Relaxed structures from a DFT study of Gd on Al's site in AlSb (F-43m)

They can include metastable forms and reference structures, such as a clean host or a free molecule. Learned potentials proposed many of the starting structures, and made any amorphous part.

A periodic cell (Al26GdSb27, charge -2), relaxed in HSE06:
54
Lattice="9.2372 0 -9.2372 0 9.2372 -9.2372 9.2372 9.2372 0" pbc="T T T"
Al 12.177 12.169 -18.426
Al 15.225 15.407 -18.254
Sb 10.499 10.508 -17.217
Sb 13.773 13.706 -16.919
Sb 16.957 16.964 -16.867
Al 12.202 9.354 -15.515
Al 9.281 12.166 -15.545
Al 9.225 6.192 -15.356
Al 12.339 15.348 -15.392
Al 15.384 18.455 -15.377
Sb 10.821 13.688 -13.965
Sb 10.806 7.744 -13.852
Sb 13.829 10.755 -13.893
Sb 13.852 16.93 -13.857
Sb 7.697 10.808 -13.847
Sb 16.952 13.868 -13.836
Al 9.493 15.344 -12.47
Al 9.245 3.122 -12.284
Al 6.169 6.171 -12.303
Al 12.346 6.24 -12.262
Al 3.098 9.215 -12.312
Al 9.247 9.263 -12.309
Al 12.362 12.288 -12.294
Al 6.208 12.39 -12.267
Al 15.417 9.463 -12.249
Sb 10.823 4.647 -10.761
Sb 7.718 7.714 -10.756
Sb 4.634 10.809 -10.773
Sb 13.869 13.87 -10.762
Sb 10.824 16.95 -10.761
Sb 13.81 7.795 -10.667
Sb 10.793 10.788 -10.734
Sb 7.768 13.969 -10.731
Sb 17.121 10.923 -10.599
Al 6.178 3.113 -9.24
Al 3.111 6.19 -9.249
Al 9.256 6.152 -9.212
Al 6.169 9.263 -9.222
Al 9.279 12.364 -9.205
Al 12.328 9.281 -9.135
Sb 7.702 4.643 -7.655
Sb 4.627 7.741 -7.665
Sb 10.805 7.695 -7.661
Sb 7.748 10.788 -7.678
Sb 10.809 13.915 -7.661
Sb 13.882 10.847 -7.645
Al 3.122 3.15 -6.102
Al 6.217 6.244 -6.113
Al 9.328 9.264 -6.129
Al 6.187 12.298 -6.122
Sb 4.666 4.716 -4.564
Sb 7.83 7.758 -4.611
Sb 10.821 10.835 -4.58
Gd 7.854 7.92 -1.369

A periodic cell (Al26GdSb27, charge +1, net moment 1 μB), relaxed in DD-RSH-CAM:
54
Lattice="9.2372 0 -9.2372 0 9.2372 -9.2372 9.2372 9.2372 0" pbc="T T T"
Al 12.213 12.217 -18.456
Sb 10.616 10.563 -17.1
Sb 13.76 13.767 -16.93
Sb 16.519 16.714 -16.463
Al 9.258 12.215 -15.5
Al 12.268 9.269 -15.445
Al 15.379 12.321 -15.381
Al 9.239 6.146 -15.247
Sb 10.781 13.768 -13.953
Sb 13.827 10.761 -13.884
Sb 13.852 16.93 -13.86
Sb 10.792 7.745 -13.812
Sb 7.726 10.872 -13.782
Sb 16.922 13.802 -13.789
Al 9.236 3.057 -12.263
Al 6.182 6.177 -12.29
Al 12.311 6.181 -12.276
Al 9.239 9.268 -12.282
Al 15.393 9.296 -12.317
Al 12.329 12.322 -12.333
Sb 11.251 16.712 -11.191
Sb 10.778 4.615 -10.757
Sb 7.713 7.718 -10.759
Sb 13.852 7.75 -10.759
Sb 10.778 10.831 -10.765
Sb 13.921 13.803 -10.788
Sb 16.973 10.743 -10.733
Sb 4.695 10.873 -10.746
Sb 7.764 14.013 -10.71
Gd 9.058 17.629 -9.419
Al 6.208 3.059 -9.234
Al 3.225 6.145 -9.229
Al 15.263 6.139 -9.182
Al 9.241 6.157 -9.232
Al 6.193 9.269 -9.233
Al 12.299 9.275 -9.224
Al 9.254 12.368 -9.22
Sb 7.719 4.615 -7.694
Sb 4.665 7.744 -7.68
Sb 10.768 7.723 -7.706
Sb 7.711 10.831 -7.694
Sb 13.8 10.872 -7.707
Sb 10.748 13.991 -7.723
Al 3.065 3.213 -6.168
Al 6.2 6.181 -6.16
Al 12.291 6.162 -6.185
Al 9.251 9.274 -6.173
Al 6.044 0.228 -6.028
Sb 10.767 10.87 -4.67
Sb 4.631 4.698 -4.605
Sb 7.717 7.751 -4.618
Al 3.211 0.228 -3.19
Al 9.295 6.137 -3.21
Al 6.2 3.227 -3.038

A periodic cell (Al26GdSb27), relaxed in DD-RSH-CAM with forces of up to 0.12 eV/Å left:
54
Lattice="9.2372 0 -9.2372 0 9.2372 -9.2372 9.2372 9.2372 0" pbc="T T T"
Al 12.14 12.135 -18.432
Al 15.311 15.323 -18.278
Sb 10.408 10.44 -17.304
Sb 13.717 13.723 -16.94
Sb 16.852 16.853 -16.677
Al 12.129 9.311 -15.583
Al 9.281 12.137 -15.571
Al 15.384 12.32 -15.394
Al 12.312 15.38 -15.399
Al 9.28 6.126 -15.293
Al 6.132 9.284 -15.294
Sb 13.722 10.781 -13.99
Sb 10.77 13.727 -13.992
Sb 13.856 16.92 -13.853
Sb 10.819 7.742 -13.833
Sb 7.731 10.829 -13.816
Sb 16.926 13.847 -13.844
Al 15.327 9.455 -12.384
Al 9.435 15.328 -12.397
Al 9.284 3.165 -12.327
Al 6.176 6.167 -12.298
Al 12.375 6.219 -12.271
Al 9.25 9.249 -12.296
Al 3.179 9.284 -12.34
Al 12.316 12.321 -12.329
Al 6.208 12.393 -12.267
Sb 11.032 16.857 -10.852
Sb 7.713 7.711 -10.761
Sb 10.794 10.797 -10.755
Sb 16.882 11.006 -10.825
Sb 13.866 13.848 -10.785
Sb 10.83 4.658 -10.743
Sb 13.956 7.764 -10.716
Sb 4.659 10.83 -10.742
Sb 7.763 13.966 -10.71
Al 6.144 3.167 -9.188
Al 3.181 6.126 -9.191
Al 9.253 6.174 -9.221
Al 6.179 9.25 -9.223
Al 12.35 9.283 -9.191
Al 9.284 12.347 -9.191
Sb 4.643 7.743 -7.654
Sb 10.793 7.724 -7.682
Sb 7.72 10.798 -7.679
Sb 13.889 10.819 -7.653
Sb 10.816 13.891 -7.657
Sb 7.731 4.658 -7.644
Al 3.121 3.121 -6.114
Al 6.204 6.22 -6.098
Al 9.284 9.284 -6.124
Sb 4.661 4.675 -4.576
Sb 10.82 10.819 -4.583
Sb 7.759 7.765 -4.518
Gd 8.242 8.202 -0.992

A periodic cell (Al26GdSb27, charge -1, net moment 1 μB), relaxed in DD-RSH-CAM:
54
Lattice="9.2372 0 -9.2372 0 9.2372 -9.2372 9.2372 9.2372 0" pbc="T T T"
Al 12.163 12.155 -18.43
Al 15.268 15.345 -18.255
Sb 10.469 10.492 -17.244
Sb 13.745 13.703 -16.919
Sb 16.921 16.934 -16.818
Al 9.28 12.156 -15.551
Al 12.17 9.341 -15.542
Al 15.406 12.301 -15.367
Al 12.323 15.359 -15.394
Al 9.237 6.172 -15.342
Al 6.142 9.235 -15.347
Sb 10.798 13.702 -13.974
Sb 13.79 10.748 -13.926
Sb 13.851 16.918 -13.857
Sb 10.807 7.741 -13.849
Sb 7.709 10.808 -13.838
Sb 16.941 13.857 -13.841
Al 9.465 15.335 -12.438
Al 9.257 3.139 -12.295
Al 6.171 6.165 -12.303
Al 12.352 6.228 -12.275
Al 3.125 9.234 -12.324
Al 9.248 9.253 -12.305
Al 15.401 9.458 -12.3
Al 12.348 12.3 -12.312
Al 6.195 12.373 -12.279
Sb 10.827 4.651 -10.755
Sb 7.713 7.708 -10.76
Sb 4.639 10.808 -10.763
Sb 13.869 13.857 -10.771
Sb 10.887 16.933 -10.784
Sb 13.877 7.766 -10.7
Sb 10.793 10.791 -10.748
Sb 17.031 10.935 -10.68
Sb 7.746 13.944 -10.732
Al 6.173 3.136 -9.217
Al 3.131 6.17 -9.234
Al 9.253 6.16 -9.218
Al 6.172 9.254 -9.223
Al 12.338 9.277 -9.166
Al 9.28 12.354 -9.197
Sb 4.626 7.741 -7.666
Sb 10.8 7.705 -7.674
Sb 7.733 10.789 -7.679
Sb 13.886 10.83 -7.652
Sb 10.809 13.909 -7.663
Sb 7.714 4.65 -7.646
Al 3.114 3.134 -6.117
Al 6.199 6.23 -6.117
Al 9.309 9.273 -6.13
Sb 4.658 4.69 -4.576
Sb 7.78 7.761 -4.584
Sb 10.819 10.828 -4.58
Gd 7.957 7.98 -1.273

A periodic cell (Al26GdSb27, charge -2, net moment 2 μB), relaxed in DD-RSH-CAM:
54
Lattice="9.2372 0 -9.2372 0 9.2372 -9.2372 9.2372 9.2372 0" pbc="T T T"
Al 12.181 12.18 -18.415
Al 15.332 15.348 -18.285
Sb 10.483 10.516 -17.231
Sb 13.763 13.753 -16.93
Sb 16.954 16.976 -16.839
Al 12.178 9.343 -15.536
Al 9.297 12.18 -15.533
Al 9.218 6.176 -15.362
Al 6.165 9.227 -15.352
Al 15.399 12.319 -15.377
Al 12.322 15.379 -15.384
Sb 10.803 7.732 -13.857
Sb 13.788 10.767 -13.924
Sb 10.774 13.755 -13.944
Sb 7.709 10.819 -13.843
Sb 16.95 13.854 -13.836
Sb 13.858 16.928 -13.848
Al 9.434 15.359 -12.369
Al 9.243 3.115 -12.277
Al 6.173 6.162 -12.301
Al 12.359 6.239 -12.265
Al 3.125 9.231 -12.3
Al 9.253 9.261 -12.311
Al 15.407 9.479 -12.306
Al 12.333 12.319 -12.315
Al 6.205 12.373 -12.27
Sb 10.825 4.652 -10.759
Sb 7.715 7.714 -10.759
Sb 4.639 10.821 -10.761
Sb 13.873 13.854 -10.763
Sb 13.874 7.792 -10.704
Sb 10.799 10.794 -10.744
Sb 7.761 13.864 -10.708
Sb 10.873 16.99 -10.743
Sb 17.067 10.875 -10.644
Al 3.114 6.178 -9.254
Al 6.193 3.113 -9.233
Al 9.258 6.164 -9.214
Al 6.169 9.262 -9.218
Al 12.344 9.279 -9.177
Al 9.291 12.341 -9.185
Sb 4.622 7.732 -7.67
Sb 10.801 7.72 -7.671
Sb 7.736 10.794 -7.671
Sb 13.895 10.826 -7.651
Sb 10.818 13.904 -7.657
Sb 7.712 4.649 -7.65
Al 3.126 3.134 -6.111
Al 6.209 6.237 -6.114
Al 9.303 9.279 -6.123
Sb 4.668 4.693 -4.568
Sb 7.768 7.794 -4.6
Sb 10.827 10.828 -4.573
Gd 7.901 7.893 -1.334

A periodic cell (Al26GdSb27, charge +1, net moment 1 μB), relaxed in DD-RSH-CAM with forces of up to 0.11 eV/Å left:
54
Lattice="9.2372 0 -9.2372 0 9.2372 -9.2372 9.2372 9.2372 0" pbc="T T T"
Sb 10.669 10.636 -17.046
Sb 13.775 13.783 -16.925
Sb 16.499 16.712 -16.476
Al 12.29 9.273 -15.42
Al 15.383 12.323 -15.38
Al 9.224 6.146 -15.255
Sb 13.844 10.77 -13.865
Sb 10.784 13.782 -13.936
Sb 13.851 16.932 -13.855
Sb 10.78 7.746 -13.821
Sb 7.718 10.868 -13.784
Sb 16.923 13.799 -13.783
Al 9.233 3.046 -12.255
Al 6.178 6.172 -12.29
Al 12.304 6.183 -12.289
Al 9.232 9.266 -12.284
Al 15.401 9.285 -12.305
Al 12.328 12.322 -12.326
Sb 11.236 16.706 -11.21
Sb 10.775 4.622 -10.766
Sb 7.709 7.713 -10.761
Sb 13.838 7.748 -10.767
Sb 10.774 10.825 -10.767
Sb 4.69 10.87 -10.751
Sb 13.924 13.797 -10.784
Sb 16.989 10.716 -10.713
Sb 7.753 13.999 -10.719
Gd 9.159 17.667 -9.315
Al 6.212 3.047 -9.231
Al 12.238 3.015 -9.227
Al 3.216 6.144 -9.241
Al 15.264 6.142 -9.204
Al 9.238 6.155 -9.232
Al 6.189 9.266 -9.237
Al 12.294 9.269 -9.225
Al 9.244 12.361 -9.228
Sb 7.707 4.621 -7.694
Sb 4.654 7.744 -7.688
Sb 10.766 7.717 -7.705
Sb 7.706 10.826 -7.695
Sb 13.789 10.872 -7.708
Sb 10.733 13.994 -7.735
Al 9.247 3.01 -6.236
Al 3.053 3.217 -6.177
Al 6.185 6.182 -6.163
Al 12.292 6.165 -6.18
Al 9.248 9.269 -6.175
Al 6.035 0.227 -6.031
Sb 10.761 10.871 -4.676
Sb 4.622 4.692 -4.61
Sb 7.706 7.748 -4.628
Al 3.203 0.229 -3.192
Al 9.271 6.138 -3.208
Al 6.192 3.22 -3.043

A periodic cell (Al26GdSb27, charge +2), relaxed in DD-RSH-CAM:
54
Lattice="9.2372 0 -9.2372 0 9.2372 -9.2372 9.2372 9.2372 0" pbc="T T T"
Sb 10.598 10.472 -17.115
Sb 13.753 13.719 -16.951
Sb 16.338 16.824 -16.358
Al 9.244 12.156 -15.521
Al 12.279 9.26 -15.434
Al 15.366 12.296 -15.379
Al 9.139 6.206 -15.208
Sb 10.76 13.722 -13.959
Sb 13.847 10.727 -13.863
Sb 13.848 16.776 -13.868
Sb 10.768 7.755 -13.809
Sb 16.934 13.724 -13.767
Sb 7.712 10.907 -13.724
Al 12.257 6.159 -12.278
Al 9.226 9.265 -12.262
Al 15.414 9.257 -12.295
Al 12.331 12.297 -12.346
Al 6.227 6.095 -12.245
Sb 11.35 16.828 -11.37
Sb 10.755 4.547 -10.77
Sb 7.721 7.692 -10.753
Sb 13.791 7.748 -10.785
Sb 4.755 10.91 -10.757
Sb 10.748 10.861 -10.763
Sb 13.94 13.726 -10.778
Sb 7.78 14.145 -10.692
Sb 17.087 10.482 -10.619
Al 3.264 6.209 -9.331
Al 15.5 12.167 -9.258
Gd 9.218 17.249 -9.253
Al 9.229 6.091 -9.244
Al 15.193 6.197 -9.161
Al 6.215 9.265 -9.244
Al 12.247 9.263 -9.244
Al 2.952 12.156 -9.231
Al 9.23 12.425 -9.244
Sb 10.67 14.158 -7.803
Sb 7.705 4.548 -7.716
Sb 10.738 7.69 -7.736
Sb 4.669 7.755 -7.702
Sb 7.714 10.86 -7.722
Sb 13.699 10.917 -7.733
Al 3.004 3.342 -6.23
Al 12.231 6.088 -6.245
Al 6.199 6.159 -6.212
Al 9.234 9.262 -6.223
Al 5.919 0.403 -5.945
Sb 10.747 10.911 -4.768
Sb 7.692 7.75 -4.678
Sb 4.608 4.739 -4.628
Al 3.302 0.4 -3.313
Al 9.316 6.197 -3.278
Al 6.208 3.333 -3.029
Al 9.215 12.161 -2.971

A periodic cell (Al26GdSb27, charge -4), relaxed in DD-RSH-CAM:
54
Lattice="9.2372 0 -9.2372 0 9.2372 -9.2372 9.2372 9.2372 0" pbc="T T T"
Al 12.195 12.189 -18.416
Al 15.337 15.369 -18.32
Sb 10.49 10.529 -17.229
Sb 13.782 13.776 -16.941
Sb 16.991 17.004 -16.891
Al 12.183 9.347 -15.529
Al 9.296 12.187 -15.523
Al 6.179 9.2 -15.375
Al 12.325 15.377 -15.375
Al 18.435 15.411 -15.389
Sb 10.8 7.716 -13.867
Sb 13.797 10.774 -13.916
Sb 10.758 13.779 -13.924
Sb 7.701 10.818 -13.845
Sb 16.947 13.859 -13.841
Sb 13.861 16.931 -13.845
Al 9.401 15.384 -12.363
Al 9.224 3.09 -12.283
Al 6.171 6.162 -12.296
Al 12.368 6.244 -12.252
Al 3.109 9.213 -12.287
Al 9.262 9.262 -12.313
Al 15.404 9.471 -12.303
Al 12.317 12.312 -12.312
Al 6.237 12.385 -12.239
Sb 10.818 4.64 -10.774
Sb 7.724 7.709 -10.75
Sb 4.643 10.822 -10.768
Sb 13.855 13.861 -10.759
Sb 13.84 7.845 -10.705
Sb 10.802 10.789 -10.723
Sb 7.784 13.84 -10.661
Sb 10.82 17.034 -10.713
Sb 17.088 10.846 -10.628
Al 6.186 3.087 -9.262
Al 12.314 15.424 -9.275
Al 9.266 6.148 -9.207
Al 6.17 9.262 -9.207
Al 12.345 9.263 -9.164
Al 9.303 12.338 -9.177
Sb 7.695 4.634 -7.659
Sb 4.609 7.718 -7.672
Sb 10.81 7.709 -7.665
Sb 7.764 10.785 -7.667
Sb 13.895 10.827 -7.644
Sb 10.835 13.888 -7.641
Al 6.169 12.31 -6.155
Al 3.155 3.138 -6.089
Al 6.221 6.24 -6.107
Al 9.323 9.26 -6.119
Sb 7.761 7.851 -4.638
Sb 10.84 10.835 -4.578
Sb 4.693 4.696 -4.545
Gd 7.828 7.851 -1.41

A periodic cell (Al26GdSb27, charge -3, net moment 1 μB), relaxed in DD-RSH-CAM:
54
Lattice="9.2372 0 -9.2372 0 9.2372 -9.2372 9.2372 9.2372 0" pbc="T T T"
Al 12.182 12.175 -18.421
Al 15.283 15.391 -18.286
Sb 10.485 10.508 -17.231
Sb 13.775 13.741 -16.935
Sb 16.979 16.992 -16.873
Al 12.193 9.352 -15.523
Al 9.291 12.173 -15.535
Al 9.214 6.185 -15.37
Al 12.332 15.361 -15.386
Al 15.398 18.45 -15.376
Sb 10.805 7.732 -13.857
Sb 13.814 10.769 -13.904
Sb 10.787 13.733 -13.945
Sb 13.854 16.935 -13.853
Sb 7.696 10.813 -13.847
Sb 16.952 13.864 -13.838
Al 9.448 15.366 -12.409
Al 9.231 3.103 -12.28
Al 6.169 6.168 -12.303
Al 12.36 6.244 -12.253
Al 3.099 9.213 -12.3
Al 9.253 9.264 -12.312
Al 15.418 9.471 -12.276
Al 12.341 12.303 -12.302
Al 6.218 12.387 -12.258
Sb 10.821 4.643 -10.769
Sb 7.72 7.713 -10.755
Sb 4.635 10.816 -10.774
Sb 13.868 13.865 -10.761
Sb 13.825 7.824 -10.681
Sb 10.797 10.789 -10.73
Sb 7.783 13.898 -10.71
Sb 10.826 16.993 -10.727
Sb 17.12 10.878 -10.596
Al 3.102 6.186 -9.259
Al 6.186 3.097 -9.25
Al 9.26 6.147 -9.211
Al 6.167 9.265 -9.217
Al 9.288 12.351 -9.195
Al 12.333 9.274 -9.148
Sb 7.7 4.637 -7.656
Sb 4.623 7.731 -7.666
Sb 10.804 7.701 -7.664
Sb 7.752 10.79 -7.674
Sb 10.818 13.903 -7.654
Sb 13.886 10.838 -7.647
Al 3.134 3.142 -6.097
Al 6.222 6.24 -6.107
Al 9.322 9.265 -6.128
Al 6.177 12.309 -6.138
Sb 4.674 4.709 -4.557
Sb 7.807 7.797 -4.623
Sb 10.825 10.835 -4.579
Gd 7.833 7.872 -1.391

A periodic cell (Al26GdSb27, charge -2), relaxed in DD-RSH-CAM:
54
Lattice="9.2372 0 -9.2372 0 9.2372 -9.2372 9.2372 9.2372 0" pbc="T T T"
Al 12.172 12.163 -18.427
Al 15.226 15.405 -18.253
Sb 10.482 10.497 -17.233
Sb 13.769 13.703 -16.923
Sb 16.963 16.968 -16.861
Al 12.194 9.356 -15.523
Al 9.28 12.161 -15.55
Al 9.228 6.19 -15.352
Al 12.34 15.347 -15.393
Al 15.383 18.457 -15.375
Sb 10.818 13.685 -13.969
Sb 10.808 7.746 -13.852
Sb 13.823 10.756 -13.899
Sb 13.852 16.93 -13.858
Sb 7.697 10.81 -13.846
Sb 16.951 13.868 -13.836
Al 9.495 15.343 -12.468
Al 9.247 3.123 -12.284
Al 6.169 6.172 -12.303
Al 12.348 6.241 -12.263
Al 3.101 9.217 -12.312
Al 9.247 9.263 -12.31
Al 15.417 9.474 -12.251
Al 12.361 12.288 -12.295
Al 6.209 12.391 -12.266
Sb 10.825 4.648 -10.761
Sb 7.719 7.714 -10.755
Sb 4.635 10.811 -10.773
Sb 13.87 13.869 -10.764
Sb 10.83 16.954 -10.754
Sb 13.815 7.8 -10.671
Sb 10.793 10.787 -10.734
Sb 7.77 13.966 -10.729
Sb 17.132 10.922 -10.589
Al 6.178 3.113 -9.238
Al 3.115 6.188 -9.246
Al 9.256 6.151 -9.212
Al 6.169 9.263 -9.222
Al 9.281 12.361 -9.204
Al 12.328 9.282 -9.135
Sb 7.702 4.644 -7.653
Sb 4.627 7.743 -7.664
Sb 10.805 7.694 -7.661
Sb 7.748 10.788 -7.679
Sb 10.809 13.915 -7.66
Sb 13.881 10.848 -7.645
Al 3.122 3.15 -6.101
Al 6.215 6.244 -6.111
Al 9.327 9.264 -6.129
Al 6.187 12.299 -6.124
Sb 4.666 4.716 -4.563
Sb 7.825 7.762 -4.607
Sb 10.82 10.836 -4.58
Gd 7.858 7.915 -1.366
